Calculated properties

TiGeO4 [P2/c, monoclinic] / HSE06 / calculated Eg^dir 4.25 eV
famatinite-type Cu3SbSe4 / HSE06 / cell volume per atom 23 Å³ per atom [measured: volume 22.59 Å³/atom (diffraction)]
Nb2Al [P-3m1, trigonal] / r²SCANh / volumetric mass density 6.81 g/cc [measured: Nb2Al (P42/mnm): density 6.895 g/cm³ (X-ray)]
Li3LuI6 [C2/m, monoclinic] / the Bethe-Salpeter equation (on r²SCAN's bands) / BSE-calculated electron–hole binding energy of the lowest-lying spin-singlet exciton 0.575 eV / E(S1) − E(T1) 20.0 meV
Cs2CrSnBr6 [P4/mmm, tetragonal] / r²SCAN+rVV10 / maximum atomic magnetic moment μ_max 3.61 μB / μ0M 0.00 T / magnitude of the spin polarisation of the Fermi-level density of states 0.0 % / energy change from FM to the most stable non-FM ordering -6 meV per magnetic atom
NiZnSb [F-43m] / PBEsol / electrical resistivity due to phonon scattering at 300 K along the least resistive direction 7.68 micro-ohm cm / resistivity anisotropy ρ_max/ρ_min 1.00 / phonon contribution to the electrical resistivity at 77 K (Ziman formula) 1.28 micro-ohm cm / temperature coefficient of resistivity (TCR) due to electron-phonon scattering at 300 K 0.36 % per K / Drude transport lifetime τtr at T = 300 K 14.1 fs / unscreened plasma energy ħω_p calculated with the PBEsol functional 6.72 eV
MgGa3N3 [P3m1] / HSE06 / energy above the convex hull of competing phases 27 meV per atom
BaTb2MgO5 [Immm, orthorhombic] / PBEsol, at 300 K with vibrations / atomic volume at 300 K with phonon contributions (PBEsol) 13.87 Å³ per atom
SrSiP2 [I-42d] / LDA / TD-DFT optical penetration depth δp at λ = 30.4 nm 57.4 nm / TD-DFT optical penetration depth δp at λ = 58.4 nm 19.5 nm / TD-DFT reflectivity R at λ = 30.4 nm 0.52 % / TD-DFT reflectivity R at λ = 58.4 nm 4.0 % / α⁻¹(30.4 nm)/α⁻¹(58.4 nm) 2.9
AgI [P6_3/mmc, hexagonal] / r²SCAN+D4 / me* 0.20 m₀ [measured: AgI (phase not stated): electron mass 0.53 m_e (weighted average over directions)]
tetragonal perovskite BaTiO3 / the Bethe-Salpeter equation (on r²SCAN's bands) / total oscillator strength per unit volume of the lowest-energy bright exciton 2.53 per nm³ / E(S1) − E(T1) 27.2 meV / BSE-calculated electron–hole binding energy of the lowest-lying spin-singlet exciton 0.368 eV / splitting between the lowest singlet and the lowest bright exciton 0.000 meV
Ba3O2(CN2) [P-3m1, trigonal] / r²SCAN with spin-orbit coupling / VB-edge spin splitting Δv from r2SCAN 0.000 meV / valence-band-edge Rashba constant calculated with r²SCAN 0.00 eV Å / spin splitting at the bottom of the conduction band with the r2SCAN meta-GGA 0.000 meV / r2SCAN Rashba coefficient αR at the CBM 0.00 eV Å / ΔE_valley (VBM, r2SCAN) 0.000 meV
Cu3MgS8 [R-3] / r2SCAN / magnetization M 0.0 μ_B/atom
LiInSb [F-43m] / LDA / volumetric mass density 5.16 g/cc / DOS at the Fermi level 0.85 per eV per atom
SrAu2O4 [I41/a] / r2SCAN / ε_elec from r2SCAN 5.84
KIO3 [R3c, rhombohedral] / HSE06 / calculated band gap 4.0 eV [measured: KIO3 (P1): optical gap 4.02 eV (single crystal, 298 K, optical absorption edge)]
Cs2PdTeSe [Imm2, orthorhombic] / r²SCAN+rVV10 (remark: with a line 92% as strong at 165 cm⁻¹) / frequency ω of the phonon with the highest Raman intensity 142 cm⁻¹
LiMg2Ga2 [P4/m, tetragonal] / PBEsol / E_form -0.2 eV/atom
LaSn2 [Cmmm, orthorhombic] / PBE / E_form -0.7 eV/atom
Li2MgGeS4 [I-4] / r2SCAN / cell volume per atom 21 Å³ per atom
AcTe3S [P4/nmm, tetragonal] / r²SCAN+rVV10 / E_form -1.2 eV/atom
BaPt [Pnma, orthorhombic] / r2SCAN / volumetric mass density 9.35 g/cc / energy above the convex hull of competing phases 57 meV per atom / cohesive energy (E_coh) 4.70 eV/atom / DOS at the Fermi level 0.06 per eV per atom
β-Mn-type Mo3Al2C / r2SCAN / E_form -0.2 eV/atom
PdPb [Pm-3m, cubic], wavelength: 633, thickness: 10 / PBEsol / color coordinate b* 17 / C* value in CIELAB colour space 18 / solar absorptance αs (flat surface) 30 % / T_vis (daylight, 10 nm thick film) 36 % / width of the photon-energy range with indefinite permittivity 0.00 eV / reflectivity difference ΔR between polarisations at λ = 633 nm 0 points